Q: What does MACE-MPA-0 (machine-learned potential) give for Ba8Sb2AsP (space group Amm2)?
A: The lowest optical phonon at the zone centre (negative if imaginary) is -27.67 cm⁻¹.

Task: estimate the GGA-PBE result for Co3Cu3Sb2 (space group P-4m2).
Answer: density of states within about 0.2 eV of the Fermi level 0.917 states/eV per atom, spin polarisation near the Fermi level -44.88 % and largest spin moment on one atom 1.076 μB

Task: estimate the HSE result for wurtzite AlP (space group P6_3mc).
Answer: calculated smallest direct gap 3.276 eV
Experimentally, AlP (F-43m) has a smallest direct gap of 3.6 eV (298 K, at zone centre).

Task: estimate the LDA (VWN) result for NbSeTe (space group P6_3mc).
Answer: density of states within about 0.2 eV of the Fermi level 1.018 states/eV per atom

Q: What does GFN1-xTB (tight binding) give for 15R-SiC (space group R3m) (uniaxially strained by -0.5% along [0001])?
A: The hole mass (harmonic mean over directions) is 0.884 m_e, the energy relative to the unstrained cell is 0.370 meV/atom and the uniaxial stress, positive in tension is -2.127 GPa.
When unstrained SiC (alpha, wurtzite, P63mc) is measured, the hole mass is 1 m_e (300 K).

Task: estimate the GGA-PBEsol result for Fe3Sn (space group P6_3/mmc) (ferromagnetic).
Answer: volume 13 Å³/atom
In the lab, Fe3Sn (P63/mmc) shows a volume of 13.98 Å³/atom (diffraction).

Task: estimate the r²SCAN result for a 2D sheet of W2Mo2S5Se3 (uniaxially strained in-plane by +3.6%, normal to a shortest lattice vector, remaining dimensions unchanged) (remark: doubtful).
Answer: ionization potential 5.4 eV

Q: What does GGA-PBEsol give for Y2NP (space group R-3m) (uniaxially strained by -1.6% along [1-100])?
A: The density of states within about 0.2 eV of the Fermi level is 0.146 states/eV per atom, the energy relative to the unstrained cell is 2.278 meV/atom and the uniaxial stress, positive in tension is -2.505 GPa.